Computed values

crystal & space group & case & experiment & theory & remark & result \\
\hline
V$_2$Se$_3$Te & P$\bar{6}$m2, no. 187 & - & - & rVV10 & - & bulk modulus 39 GPa \\
Li2MgCdP2 & P-4m2 & - & - & PBEsol & - & volume 18.0 Å³ per atom \\
Sc$_2$GaN$_3$ & C2/c, no. 15 & - & - & HSE06 & - & density 5.210 g/cm³; mean distance to the nearest neighbour 2.172 Å; lattice constant a 5.364 Å; lattice constant b 9.388 Å; lattice constant c 5.394 Å; β of the conventional cell 108.8 ° \\
B2 PdCu & - & - & band gap 0 eV (metallic, no gap) & rSCAN & - & calculated band gap 0.00 eV \\
Mg$_2$CdZnO$_4$ & P$\bar{4}$m2, no. 115 & +3% (001) biaxial strain, out-of-plane dimension fixed & - & LDA & - & energy relative to the unstrained cell 18.41 meV/atom; mean in-plane stress, positive in tension 7.411 GPa \\
Hf$_3$TiPd$_2$ & P4mm, no. 99 & (001)-plane biaxial strain: -2.4% & - & MACE-MPA-0 (machine-learned potential) & - & lowest optical phonon at the zone centre (negative if imaginary) 58.93 cm⁻¹ \\
RbScGeCl6 & P312 & - & - & BLYP & - & calculated smallest direct gap 3.243 eV \\
Sr$_4$MgAg & P4/mmm, no. 123 & - & - & LDA & - & calculated band gap 0.00 eV \\
CsSn2F5 & I4/mmm & - & - & PET-MAD-S 1.6 (machine-learned potential) & without LO-TO splitting & top optical phonon 247 cm⁻¹ \\
titanium orthosilicate & Pnc2, no. 30 & - & - & optB86b-vdW & - & energy of formation -3.02 eV per atom \\
Cd$_2$Zn$_3$SSe$_4$ & R3m, no. 160 & (11$\bar{2}$0)-plane biaxial strain: -3% & - & PBEsol & without LO-TO splitting & top optical phonon 330 cm⁻¹ \\
Ba$_2$ZnCu & P4/mmm, no. 123 & lattice parameters set to Ba$_2$AuCu values & - & MS1 & doubtful & mean Fermi velocity 3.662 10⁵ m/s \\
BaBiO$_2$Br & I4mm, no. 107 & - & - & HSE06 & - & calculated band gap 2.86 eV \\
Pd$_9$Al$_2$Sn & P$\bar{3}$m1, no. 164 & - & - & SCAN & doubtful: it includes the strain energy of another functional's geometry & energy of formation -0.59 eV per atom \\
BaSrO4 & Cmmm & - & - & AFQMC & - & cohesive energy 4.511 eV/atom \\
Cs$_4$RbCuO$_2$Te & P4/mmm, no. 123 & - & - & HSE06 & - & lowest optical phonon at the zone centre (negative if imaginary) 29.86 cm⁻¹ \\
GaAl$_3$N$_2$P$_2$ & Pm, no. 6 & - & - & MACE-MPA-0 (machine-learned potential) & - & volume 15.1 Å³ per atom \\
Al4AsP3 & P3m1 & - & - & PET-OMAD-S (machine-learned potential) & - & energy of formation -0.53 eV per atom \\
MnFe2Al3 & Cmmm & - & - & PBEsol & - & density of states within about 0.4 eV of the Fermi level 0.777 states/eV per atom; largest spin moment on one atom 2.353 μB \\
LiAgGa$_2$S$_4$ & I$\bar{4}$, no. 82 & - & - & PBEsol & - & mean electron mass 0.22 electron masses \\
LaBiO2Se & P21/m & +3% uniaxial strain along [001] & - & MACE-MPA-0 (machine-learned potential) & - & energy relative to the unstrained cell 5.350 meV/atom; uniaxial stress, positive in tension 2.624 GPa \\
BiGaO$_3$ & Cm, no. 8 & - & - & LDA & doubtful: it includes the strain energy of another functional's geometry & energy of formation -1.89 eV per atom \\
CsRbMg$_2$Cl$_6$ & Fm$\bar{3}$m, no. 225 & - & - & r2SCAN+D3(BJ)-ATM & - & volume 25.3 Å³ per atom \\
Cd$_2$Zn$_3$S$_4$Se & R3m, no. 160 & - & - & Stillinger-Weber (force field) & - & shear modulus (Hill average) 36.48 GPa; Young's modulus (Hill average) 94.71 GPa; elastic constant C11 131.4 GPa; elastic constant C12 51.47 GPa; elastic constant C13 50.66 GPa; elastic constant C33 135.2 GPa \\